formula, symmetry, case, theory, remark, result, experiment
YCuOSe, #129, P = 5 GPa, hybrid DFT (HSE06), -, a-axis length 3.827 Å; c-axis lattice parameter 8.542 Å; density 6.568 g/cm^3; average distance from each atom to its closest neighbor 2.346 Å, "YCuOSe (P4/nmm) at ambient pressure: a = 3.881, c = 8.743 Å"
Rb2CsIrCl6, #87, -, DFT (r2SCAN), without LO-TO splitting, highest Γ-point phonon frequency 328 cm^-1, -
MoNi2Al, #123, [110]–[001] shear strain: +1.5%, DFT (PBEsol), -, average DOS within approximately ±0.2 eV of the Fermi level 0.768 states/eV per atom; avg. Fermi velocity vF 3.861 10⁵ m/s; strain energy Es 1.346 meV atom⁻¹; shear stress σs 2.367 GPa, -
LaAg2Al3, P6/mmm, -, DFT (PBEsol), -, average DOS within approximately ±0.2 eV of the Fermi level 0.301 states/eV per atom; isotropic shear modulus μ (Hill approximation) 54.60 GPa; aggregate Young's modulus Y (VRH) 136.9 GPa; C11 155.0 GPa; C12 55.13 GPa; C13 58.32 GPa, -
Ta2Mo, P4/nmm, -, EAM (force field), -, mean atomic volume 17.1 Å³ per atom, -
Sr6Cu2AuBi3, #71, -, PET-MAD-S 1.6 (machine-learned potential), -, isotropic shear modulus μ (Hill approximation) 13.30 GPa; aggregate Young's modulus Y (VRH) 34.82 GPa; Hill-averaged Poisson ratio 0.309; polycrystalline longitudinal sound velocity 2.732 km s⁻¹; isotropic aggregate VS 1.435 km s⁻¹; Debye temperature (elastic) 151.1 K, -
TaNTe, R-3m, -, r²SCAN+D3(BJ), -, average DOS within approximately ±0.2 eV of the Fermi level 0.278 states/eV per atom, -
HgIn4As4Se, #160, -, hybrid DFT (HSE06), -, computed band-gap energy 0.27 eV, -
Ag2CdPbS2Se2, #42, [100]–[010] shear strain: +1.2%, v2-sregTM, -, average DOS within approximately ±0.2 eV of the Fermi level 0.110 states/eV per atom, -
La4Co2Zn2BC, #139, -, MACE-MPA-0 (machine-learned potential), -, enthalpy of formation -0.22 eV per atom, -
W2Ta2S7Se, #156, -, DFT (LDA), -, computed band-gap energy 0.00 eV, -
M-fergusonite lutetium niobate, -, -, DFT (r2SCAN), -, average ε∞ 4.620; directionally averaged long-wavelength refractive index 2.150, -